[r²SCAN] CaGa2SiN4 in I-42m, at 12 GPa: static dielectric constant ε0 = 11.1
[HSE06] Cu3Au-type Pt3In, +3.6% uniaxial strain along [001], other dimensions held: lowest optical-branch frequency at the BZ center (negative for an imaginary mode) = 89.53 cm^-1
[HSE06] strontium yttrate (SrY2O4) in Cmcm, on the lattice of SrSc2O4: calculated minimum vertical band gap = 4.624 eV; vs experimental value: unstrained SrY2O4 (Pnma): band gap = 6.1 eV (vacuum-ultraviolet reflectance)
[MACE-MPA-0 (machine-learned potential)] YAgOSe in R-3m: formation energy per atom = -1.94 eV per atom
[LDA] BaCu in P6_3/mmc: electronic density of states near the Fermi level (within about 0.4 eV) = 0.757 states/eV per atom
[PBEsol] lead niobate (PbNb2O6) in C2/m: bulk elastic modulus = 95 GPa
[PBEsol] CrV2ScN in P4/mmm: electronic density of states near the Fermi level (within about 0.4 eV) = 1.042 states/eV per atom, maximum phonon frequency at Γ (simulation cell) = 668.0 cm^-1
[SevenNet-l3i5 (machine-learned potential)] Nb3Cu2 in I4/mmm (remark: without LO-TO splitting): top zone-centre optical mode = 212 cm^-1